1. Sn2Pb2Ti2Zr (space group Fmmm, orthorhombic): DFT-LDA (remark: doubtful: it relaxed to a cell whose proportions differ from the given one's by over 8%) ΔE_f -0.08 eV per atom
2. InCa2N (space group Cmcm, orthorhombic): DFT (PBE) ΔE_f -0.69 eV per atom
3. Ga7InSe8 (space group P3m1, trigonal): MACE-MPA-0+D3(BJ) (machine-learned potential) ΔE_f -0.58 eV per atom
4. TiPdGe2 (space group Pmm2, orthorhombic): MACE-MPA-0 (machine-learned potential) (remark: doubtful: it relaxed to a cell whose proportions differ from the given one's by over 8%) ΔE_f -0.43 eV per atom
5. tungsten triselenide (space group P4/nmm, tetragonal): DFT (r2SCAN) ΔE_f 0.12 eV per atom
6. TaLi2Se2 (space group P-4m2, tetragonal): WC ΔE_f -0.42 eV per atom
7. AlGaNi8Y2 (space group Cmmm, orthorhombic): DFT (r2SCAN) (remark: doubtful: it includes the strain energy of another functional's geometry) ΔE_f -0.48 eV per atom
8. GaIn2N3 (space group Cc, monoclinic): revPBE (remark: doubtful: it includes the strain energy of another functional's geometry) ΔE_f 0.04 eV per atom
9. gallium(III) selenide (space group R-3m, rhombohedral): vdW-DF-C09 ΔE_f -0.49 eV per atom [measured: Ga2Se3 (phase not stated): formation enthalpy -406 kJ/mol (298 K, emf cell)]
10. β-silicon nitride (space group P63/m, hexagonal), initialized in the P63 phase: DFT (PBE) ΔE_f -1.10 eV per atom [measured: formation enthalpy -828 kJ/mol, or -1.226 eV/atom (powder, 298.15 K, fluorine combustion calorimetry)]
11. Ti2SiN (space group R-3m, rhombohedral): PET-OMat-S (machine-learned potential) ΔE_f -1.14 eV per atom
12. Mo4S3Te5 (space group P3m1, trigonal): rev-vdW-DF2 ΔE_f -0.45 eV per atom